Calculated properties

Crystal  Space group  System  Theory  Calculated E_gap [eV]  measured
LiCa3AlAs2S2  P2/m  -  G0W0 with spin-orbit coupling  2.27  -
monoclinic Ba₁₈BiV₁₁O₄₈  Cm, no. 8  -  hybrid DFT (HSE06)  4.11  -
monoclinic BeGa₂₃Nb₅PO₄₈  Cm, no. 8  -  hybrid DFT (HSE06)  1.18  -
hexagonal aluminum monotelluride (AlTe)  P6₃/mmc, no. 194  -  DD-RSH-CAM with spin-orbit coupling  1.90  -
CsCaIBr2  I4/mcm  -  r2SCAN0  6.56  -
orthorhombic bismuth(III) oxide (Bi₂O₃)  P2₁2₁2, no. 18  -  hybrid DFT (HSE06)  3.27  Bi2O3 (phase not stated): band gap = 2.8 eV (n-type)
tetragonal Ag₂BeSnS₄  I4̄, no. 82  -  DD-r2SCANH with spin-orbit coupling  2.35  -
rhombohedral K₄MgCl₆  R3̄c, no. 167  -  r2SCAN+rVV10  5.72  -
triclinic Ti₁₆Ge₈O₄₇Te  P1, no. 1  -  hybrid DFT (HSE06)  3.26  -
orthorhombic Li₂Ga₂TiGeO₈  P2₁2₁2₁, no. 19  -  DFT (r2SCAN)  3.80  -
orthorhombic ordered In₀.₅Ga₀.₅Te₀.₅Se₀.₅  Pnma, no. 62  -  hybrid DFT (HSE06)  1.49  -
trigonal ordered Li₂Hf₀.₇₅Ti₀.₂₅N₂  P3m1, no. 156  -  hybrid DFT (HSE06)  2.41  -
Bi2Sc3SbO12  P2/c  -  r2SCAN+rVV10  1.88  -
La2W2O9  P21/c  -  hybrid DFT (HSE06)  4.78  -
CdBeTe2  P3m1  -  r2SCAN+rVV10  0.65  -
orthorhombic HfSnO₄  P2₁2₁2, no. 18  -  G0W0 with spin-orbit coupling  5.31  -
orthorhombic scandium(III) telluride (Sc₂Te₃)  Fddd, no. 70  start: r²SCAN  GW (G₀W₀@r2SCAN)  1.15  -
tetragonal TiTa₂O₃  P4/mmm, no. 123  -  DFT (r2SCAN)  0.00  -
orthorhombic lead bismuth niobate (PbBi₂Nb₂O₉)  Cmc2₁, no. 36  -  hybrid DFT (HSE06)  3.44  band gap = 2.88 eV (Aurivillius, undoped, single-phase)
hexagonal boron monoselenide (BSe)  P6₃/mmc, no. 194  -  HSE06+D3  2.13  -
CsAsSe2  P21/c  -  hybrid DFT (HSE06)  1.57  -
monoclinic Sr₁₆PdZr₇O₃₂  P2/m, no. 10  ISPIN = 1  r2SCAN0  4.29  -
perovskite barium zirconium sulfide  Pnma, no. 62  -  DD-r2SCANH with spin-orbit coupling  1.93  band gap = 1.78 eV (powder, diffuse reflectance)
cubic ordered Mg₀.₂₅Hg₀.₇₅Se  P4̄3m, no. 215  -  r2SCANh  0.76  -